## Co₄Ga₃Sn (space group P4/mmm), -1.5% uniaxial strain parallel to [100]
PET-OMAD-S (machine-learned potential) results
strain energy: 1.376 meV atom⁻¹
longitudinal stress in uniaxial tension (+) or compression (−): -2.557 GPa

## C₃Cl₃N₃ (space group C2/c), under 4 GPa pressure
r2SCAN+D4 results
cell volume per atom: 14.2 Å³ per atom
experiment: C3Cl3N3 (Pmmn) at ambient pressure: volume = 21.63 Å³/atom (diffraction)

## CsClF₆ (space group R3̄m)
r²SCAN results
remark: doubtful
conduction-band effective mass: 2.34 m_e

## Rb₃TaSeTe₃ (space group R3m)
optB88-vdW results
calculated lowest direct band-gap energy E_dir: 1.401 eV